Simulation summary

HSE06@PBE gives MgSr2B2O6(100) surface (C2/m) (film thickness 4.0 Å) a calculated energy gap of 4.1 eV. In experiments on bulk MgSr2B2O6 (C2/m), the optical gap is 7.21 eV (single crystal, UV cut-off edge in transmission).
hybrid DFT (HSE06) gives NaCl-type barium selenide a calculated energy gap of 2.8 eV. Measurements on it find a band gap of 3.58 eV.